Calculated properties

Formula, Symmetry, Case, Functional, Average volume per atom [Å³ per atom], measured
KAs4O6I, "P6/mmm, No. 191", -, DFT-LDA, 17.3, volume 18.45 Å³/atom (diffraction)
ordered GaSe0.75S0.25, "P3m1, No. 156", -, PBE+D3(BJ), 23.7, -
ordered In0.75Al0.25N, "Pm, No. 6", -, r2SCAN+SOC, 14.1, -
Nb3Mo3C4 (niobium molybdenum carbide), "P4mm, No. 99", "biaxial ε_∥ = -0.8%, (001) plane", MACE-MPA-0 (machine-learned potential), 12.3, -